Computed values

Formula & Symmetry & Case & measured & Method & Remark & Volume [Å³ per atom] \\
\hline
SnGe2Si5 & P3m1 & -1.6% biaxial strain in the (0001) plane & - & PBEsol & - & 21.7 \\
tetragonal RuNiCuAl & P4mm & -1% [001] uniaxial strain & - & WC & - & 12.2 \\
In3GaSe2S2 & R3m & +2% biaxial strain in the (0001) plane & - & PBE+D3(BJ) & - & 27.1 \\
orthorhombic MnCoNi2 & Pmmm & - & - & PBE & - & 11.5 \\
In5AlN6 & P31m & - & - & LDA & - & 14.2 \\
trigonal Na2ZrWCl6 & P-3m1 & - & - & MACE-MPA-0 (machine-learned potential) & doubtful: it relaxed to a cell whose proportions differ from the given one's by over 8% & 25.2 \\
rhombohedral Ga4Al3As7 & R3m & ordered, space group R3m, 43% unlike pairs & - & PBEsol & - & 22.8 \\
monoclinic FeCo2Ni & C2/m & +1.5% [010] uniaxial strain & - & PBE & - & 11.2 \\
Ga5Al3As8 & P3m1 & P3m1 order with 12% unlike pairs & - & PBE & - & 23.7 \\
hexagonal MnNi2Sb & P63/mmc & - & MnNi2Sb (Fm-3m): volume = 13.50 Å³/atom (diffraction) & PBEsol & - & 14.1 \\
LiMg2Ag & Fm-3m & - & - & PBE & - & 18.6 \\
orthorhombic K4ZnP2 & C2221 & - & K4ZnP2 (R-3m): volume = 34.53 Å³/atom (diffraction) & WC & - & 30.6 \\
monoclinic ordered Ge0.125Si0.875 & C2/m & - & - & MACE-MPA-0 (machine-learned potential) & - & 20.8 \\
SeI2 & P42/mnm & - & - & rev-vdW-DF2 & - & 40.7 \\
TaGe & F-43m & - & - & PBEsol & - & 24.1 \\
hexagonal La4CdOS6 & P63mc & - & - & r2SCAN & - & 22.8 \\